{"compound": "triclinic C17H22O5S", "space_group": "P1", "system": "under an applied pressure of 3 GPa", "method": "DFT (LDA)", "remark": "doubtful", "directionally averaged hole effective mass (harmonic mean) [mₑ]": 3.597}
{"compound": "monoclinic Na2CuF4", "space_group": "P21/c", "system": "+1.2% isotropic strain within the (010) plane", "method": "DFT-r2SCAN", "max. atomic spin moment ms [μ_B]": 0.757}
{"compound": "CrCo7", "space_group": "P4/mmm", "method": "vdW-DF-cx", "remark": "doubtful", "magnetization M [μB per atom]": 0.92}
{"compound": "rhombohedral Fe5Co2Pt", "space_group": "R3m", "system": "+4.5% equibiaxial strain in (0001), other strain components zero", "method": "DFT-PBEsol", "magnetization M [μB per atom]": 2.22}
{"compound": "orthorhombic Mn2Fe2Pd3", "space_group": "Imm2", "system": "[100], [010] shear strain component = +6.75%", "method": "DFT-HSE06", "magnetization M [μB per atom]": 2.05}
{"compound": "C8H5BrN2O6", "space_group": "P-1", "method": "r2SCAN+D3(BJ)", "formation energy from the elements [eV/atom]": -0.25}
{"compound": "monoclinic Hf2TiSiO8", "space_group": "P2/m", "method": "DFT-HSE06", "calculated minimum direct band gap [eV]": 3.835}
{"compound": "FePtPdNi5", "space_group": "P4/mmm", "method": "PET-OMat-S (machine-learned potential)", "arithmetic mean of the Voigt and Reuss shear moduli [GPa]": 83.28, "E_Hill [GPa]": 218.2, "elastic stiffness constant C11 [GPa]": 273.0, "elastic stiffness constant C12 [GPa]": 151.0, "elastic stiffness constant C13 [GPa]": 158.9, "elastic stiffness constant C33 [GPa]": 239.7}
{"compound": "Ti8Ge", "space_group": "I4/mmm", "system": "-1% uniaxial strain along [110]", "method": "GFN1-xTB (tight binding)", "strain energy [meV atom⁻¹]": 0.504, "tension-positive uniaxial stress [GPa]": -0.976}
{"compound": "tetragonal Sc2MnCdC", "space_group": "P4/mmm", "method": "PBEsol+SOC", "remark": "not the ground state; doubtful", "N(E) within ~0.2 eV of EF [states/eV per atom]": 0.678}
{"compound": "tetragonal MgYAu2", "space_group": "P4/mmm", "method": "DFT-r2SCAN", "formation energy from the elements [eV/atom]": -0.77}
{"compound": "monoclinic Ag3Rh3Ni6Al4", "space_group": "Cm", "method": "DFT (LDA)", "calculated band gap [eV]": 0.00}
{"compound": "triclinic C5H10N2O7P2", "space_group": "P-1", "system": "under an applied pressure of 2 GPa", "method": "rVV10", "remark": "doubtful", "CBM effective mass [mₑ]": 5.47}
{"compound": "L10 CoPt", "space_group": "P4/mmm", "system": "+1.5% biaxial strain in the (001) plane", "method": "DFT-PBEsol", "lattice parameter a [Å]": 2.696, "c [Å]": 3.603, "ρ [g/cc]": 16.11, "average nearest-neighbour interatomic distance [Å]": 2.623, "minimum first-shell distance around Pt [Å]": 2.623, "maximum distance from Pt to its first-shell neighbors [Å]": 2.696, "measured": "unstrained CoPt (P4/mmm): a = 2.691, c = 3.684 Å (diffraction); unstrained CoPt (phase not stated): density = 15.7 g/cm³ (X-ray density)"}
{"compound": "Sr2Sc2O5", "space_group": "C2/m", "method": "MACE-MPA-0 (machine-learned potential)", "arithmetic mean of the Voigt and Reuss shear moduli [GPa]": 45.96, "E_Hill [GPa]": 116.7, "isotropic Poisson ratio (VRH)": 0.270, "longitudinal sound velocity vl (polycrystalline) [km s⁻¹]": 5.907, "speed of sound (shear waves, polycrystal) [km s⁻¹]": 3.316, "elastic-constant Debye temperature TD [K]": 443.1}
{"compound": "tetragonal Y2FeAu", "space_group": "P4/mmm", "method": "DFT-PBEsol", "remark": "doubtful", "magnetization M [μB per atom]": 0.25}
{"compound": "orthorhombic ordered GaTe0.5Se0.5", "space_group": "Ima2", "system": "+1.5% isotropic strain within the (001) plane", "method": "MACE-MPA-0 (machine-learned potential)", "strain energy [meV atom⁻¹]": 2.188, "average in-plane stress (σxx + σyy)/2 (tensile > 0) [GPa]": 0.837}
{"compound": "trigonal LuCuCdAs2", "space_group": "P3m1", "method": "HSEsol", "calculated minimum direct band gap [eV]": 1.000}
{"compound": "cubic NbPtCu4", "space_group": "F-43m", "system": "+3.6% isotropic strain within the (001) plane", "method": "MS2", "N(E) within ~0.2 eV of EF [states/eV per atom]": 0.598}
{"compound": "Pb4SSe3", "space_group": "R-3m", "method": "PET-MAD-S 1.6 (machine-learned potential)", "elastic stiffness constant C44 [GPa]": 37.60, "isotropic Poisson ratio (VRH)": 0.295, "longitudinal sound velocity vl (polycrystalline) [km s⁻¹]": 3.198, "speed of sound (shear waves, polycrystal) [km s⁻¹]": 1.723, "elastic-constant Debye temperature TD [K]": 186.7}
{"compound": "Ba2TaO4", "space_group": "I4/mmm", "system": "+0.8% uniaxial strain along [001]", "method": "MACE-MPA-0 (machine-learned potential)", "mean atomic volume [A^3/atom]": 17.0}
{"compound": "tetragonal La2Rh4PdBi3", "space_group": "P-4m2", "method": "MACE-MPA-0 (machine-learned potential)", "lowest zone-center optical phonon frequency (negative if imaginary) [cm^-1]": 32.10}
{"compound": "rhombohedral FeCu2Al4", "space_group": "R-3m", "method": "PBEsol+DMFT", "maximum long-time d-shell magnetic moment in the paramagnetic phase [μ_B]": 0.396, "instantaneous d-shell moment (maximum over sites) [μ_B]": 1.660, "mass enhancement factor": 1.361}
{"compound": "cubic BaPtSn", "space_group": "P213", "method": "LAK", "remark": "doubtful: the average over energy may be far from the value at the Fermi level itself, and can even change the other way", "N(E) within ~0.4 eV of EF [states/eV per atom]": 0.288}